First-principles data

Task: estimate the PBE result for tetragonal SrAl2ZrO6 (space group No. 123) (at 8 GPa).
Answer: volume per atom 9.9 A^3/atom

Q: What does WC give for trigonal Hf3Ti3C4 (space group No. 156) (at 16 GPa)?
A: The volume per atom is 12.5 A^3/atom.

Q: What does PBE give for orthorhombic In2GaP3 (space group No. 44)?
A: The volume per atom is 24.7 A^3/atom.

Q: What does CHGNet 0.3.0 (machine-learned potential) give for L10 NiFe (space group No. 123) (+1.5% uniaxial strain along [001])?
A: The volume per atom is 11.2 A^3/atom.
In the lab, unstrained NiFe (P4/mmm) shows a volume of 11.49 Å³/atom (diffraction).

Q: What does PBE give for tetragonal MoReS6 (space group No. 83)?
A: The volume per atom is 20.8 A^3/atom.

Task: estimate the PBE result for rhombohedral PTaSi2 (space group No. 160) (at 8 GPa).
Answer: volume per atom 14.9 A^3/atom

Task: estimate the PET-OMat-S (machine-learned potential) result for tetragonal ScZrRu3Ni3 (space group No. 115) (+1.6% uniaxial strain along [110]).
Answer: volume per atom 14.2 A^3/atom

Q: What does SevenNet-0+D3(BJ) (machine-learned potential) give for baddeleyite TiO2 (at 6 GPa)?
A: The volume per atom is 9.3 A^3/atom.
Experimentally, TiO2 (P21/c) at ambient pressure has a volume of 8.68 Å³/atom (diffraction).

Task: estimate the optB86b-vdW result for simple cubic Sn.
Answer: volume per atom 28.7 A^3/atom
Measurements on Sn (I41/amd) find a volume of 27.06 Å³/atom (298 K, diffraction).

Task: estimate the PBE result for Hf3CoNi2P3 (space group Amm2).
Answer: volume per atom 14.0 A^3/atom

Task: estimate the PBEsol result for BeCd2PbSe4 (space group Pmm2).
Answer: volume per atom 26.4 A^3/atom

Q: What does MACE-MPA-0 (machine-learned potential) give for tetragonal LaSc2S4Br (space group No. 123)?
A: The volume per atom is 30.1 A^3/atom.

Q: What does PBE give for monoclinic GeSi4 (space group No. 8) (-0.5% biaxial strain in the (100) plane)?
A: The volume per atom is 21.0 A^3/atom.

Q: What does r2SCAN give for tetragonal Ba2ZrSnO6 (space group No. 123)?
A: The volume per atom is 14.5 A^3/atom.

Q: What does MACE-MPA-0 (machine-learned potential) give for monoclinic ZrGe3O8 (space group No. 13) (P2/c order with 25% unlike pairs)?
A: The volume per atom is 11.8 A^3/atom.

Q: What does r2SCAN give for cubic Ni2PdSn (space group No. 225)?
A: The volume per atom is 13.7 A^3/atom.